Crystal  Space group  Method  V/N [Å3/atom]  experiment
cubic strontium difluoride  Fm-3m  PET-OMat-S+D3(BJ) (machine-learned potential)  16  volume = 15.54 Å³/atom (diffraction)